HSE06 gives BaMgO2 [P3121] a calculated E_g^dir of 4.88 eV, a crystallographic density D_x of 4.76 g/cm³ and a signed distance to the hull of all other phases (positive above) of 43 meV atom⁻¹. HSE06 predicts that Y2Zr5O13 [P1] has a calculated E_g^dir of 5.69 eV and a calculated SOC-corrected band gap of 5.67 eV. HSE06 gives LiOH·H2O [C2221] a calculated E_g^dir of 6.77 eV. As measured, GaAl3O6 (alloy, R-3c) has a band gap of 7.88 eV (film, XPS energy-loss onset). HSE06 gives GaAl3O6 [Pna21] a calculated E_g^dir of 5.93 eV, a calculated SOC-corrected band gap of 5.93 eV, a crystallographic density D_x of 4.46 g/cm³ and a signed distance to the hull of all other phases (positive above) of 20 meV atom⁻¹. HSE06 gives CdGa4O7 [C2/c] a calculated E_g^dir of 3.81 eV and a calculated SOC-corrected band gap of 3.81 eV. HSE06 predicts that Ca2BiTaO6 [R3] has a calculated E_g^dir of 5.01 eV and a calculated SOC-corrected band gap of 4.12 eV. HSE06 predicts that Zn4Se3S [R3m] has a calculated E_g^dir of 2.48 eV and a calculated SOC-corrected band gap of 2.34 eV. HSE06 predicts that Be(HCO3)2 [C2221] has a calculated E_g^dir of 7.93 eV.